## Fe2 Ni1 Pt1 (P2/m), uniaxially strained by +3% along [010], zero transverse strain
DFT-PBEsol results
magnetic moment per atom: 1.64 μ_B/atom

## Fe6 Hf1 Si6 (P6/mmm)
DFT-PBEsol results
remark: not the ground state
magnetic moment per atom: 0.55 μ_B/atom

## Mn2SiO4 (Fd-3m), on the lattice of Co2SiO4
DFT-PBEsol results
magnetic moment per atom: 1.30 μ_B/atom

## Cu3 Nb1 Ti1 (I4mm), under biaxial strain of +1.5% in the (001) plane
DFT (LDA) results
magnetic moment per atom: 0.00 μ_B/atom

## Re2Se3Te (P3m1)
DFT-PBE results
magnetic moment per atom: 0.05 μ_B/atom

## Cs2 F6 Li1 Mo1 (Fm-3m)
HSE06@PBE results
magnetic moment per atom: 0.30 μ_B/atom

## Pb1 S4 Ti1 Zn1 (R3m)
DFT (LDA) results
magnetic moment per atom: 0.00 μ_B/atom

## VMoO5 (vanadyl molybdate) (P4/n), under biaxial strain of +1.2% in the (001) plane
DFT-r2SCAN results
magnetic moment per atom: 0.14 μ_B/atom

## Ba2TiRuO6 (P4/mmm), -1.5% biaxial strain in the (001) plane
WC results
remark: doubtful
magnetic moment per atom: 0.00 μ_B/atom

## MgFeZn8O10 (P1)
DFT-r2SCAN results
magnetic moment per atom: 0.21 μ_B/atom

## Cr2 Hf1 N4 Ti1 (P2/m)
WC results
magnetic moment per atom: 0.51 μ_B/atom

## As2 Mn2 Sr1 (P-3m1), under biaxial strain of +1% in the (0001) plane
DFT-PBEsol results
remark: not the ground state
magnetic moment per atom: 1.02 μ_B/atom

## Ir1 Mn3 O1 (P-4m2)
DFT-r2SCAN results
magnetic moment per atom: 0.09 μ_B/atom

## S4 Sb1 V1 (P3m1), under biaxial strain of -2% in the (0001) plane
vdW-DF-cx results
magnetic moment per atom: 0.17 μ_B/atom

## L12 Pd3Fe (Pm-3m), +2.4% biaxial strain in the (001) plane, other dimensions held
DFT-PBE results
magnetic moment per atom: 1.07 μ_B/atom
measured: unstrained Pd3Fe (Pm-3m): saturation moment per atom 1.09 μB (experimental moment per formula unit)

## C1 Cr2 Hf1 N2 (P3m1)
DFT-PBE results
magnetic moment per atom: 0.66 μ_B/atom

## NaMnF3 (sodium trifluoromanganate) (Pm-3m)
HSEsol results
magnetic moment per atom: 0.00 μ_B/atom

## Co3 Ge1 Si2 Ti3 (P-62m)
DFT-r2SCAN results
magnetic moment per atom: 0.15 μ_B/atom

## As2 Co2 Sr1 (I4/mmm)
DFT-PBE results
magnetic moment per atom: 0.18 μ_B/atom

## Ag4 Ga1 Si1 V2 (R-3m), in the unit cell of Mn2Ag4GaSi
DFT (LDA) results
magnetic moment per atom: 0.58 μ_B/atom

## Cd2 Co1 Mg1 O4 (P3m1)
DFT-PBE results
remark: not the ground state
magnetic moment per atom: 0.38 μ_B/atom

## MnMg3SeTe3 (Amm2), at 4 GPa
vdW-DF-cx results
magnetic moment per atom: 0.62 μ_B/atom

## Au1 Mn1 (Pm-3m), in the unit cell of NiMn
DFT-r2SCAN results
magnetic moment per atom: 1.97 μ_B/atom

## Al1 Fe1 O3 (R-3)
DFT-PBEsol results
magnetic moment per atom: 0.00 μ_B/atom
measured: Al1 Fe1 O3 (orthorhombic, Pna21): saturation moment per atom 0.08 μB (powder, approximate, spontaneous magnetization per Fe)

## Cr1 Cu1 S4 W1 (P2/m)
DFT-PBE results
magnetic moment per atom: 0.21 μ_B/atom

## Bi1 Fe1 O6 Sc2 (Cm), +2% biaxial (001) strain at constant perpendicular cell length
DFT-PBE results
magnetic moment per atom: 0.50 μ_B/atom

## Fe2 Ge1 O4 (Fd-3m), pressurized to 6 GPa
revPBE results
magnetic moment per atom: 1.14 μ_B/atom

## Co2 Ir1 Ru1 (C2/m), -0.8% uniaxial deformation along [010]
DFT-PBE results
remark: doubtful
magnetic moment per atom: 0.61 μ_B/atom

## Hf2 Nb1 O8 Ti1 (Cmm2)
DFT-PBEsol results
magnetic moment per atom: 0.08 μ_B/atom

## CrSi (chromium monosilicide) (P63/mmc), FM state
DFT-PBEsol results
magnetic moment per atom: 0.91 μ_B/atom

## EuSrVO4 (I4mm), +2% uniaxial strain along [100]
LAK results
magnetic moment per atom: 1.14 μ_B/atom

## D022 Mn3Ga (I4/mmm)
DFT (LDA) results
magnetic moment per atom: 0.35 μ_B/atom
measured: saturation moment per atom 0.26 μB (D022)